First-principles data

According to GGA-PBEsol, Na₂TiF₆ (sodium titanium fluoride) (space group P3̄1m) has a volume of 13.0 Å³/atom. Measurements on Na2TiF6 (P-3m1) find a volume of 13.93 Å³/atom (diffraction).

At the r²SCAN level, YTi₅Al₄ intermetallic (space group P4/mmm) shows a volume of 17.5 Å³/atom.

At the PET-MAD-S 1.6 (machine-learned potential) level, Li2BaBiP (space group I4mm) shows a volume of 24.4 Å³/atom.

According to PET-OMAD-S (machine-learned potential), YInGe₂O₇ (space group C2) (-2% biaxial strain parallel to (001)) has a volume of 13.2 Å³/atom.